{"formula": "K2CoH7", "sg": "P63mc", "xc": "GGA-PBEsol", "V/N [Å³/atom]": 12}
{"formula": "P₄Ru", "sg": "P2₁/c", "xc": "r2SCAN+rVV10", "V/N [Å³/atom]": 16, "measured": "P4Ru (P-1): volume 15.44 Å³/atom (diffraction)"}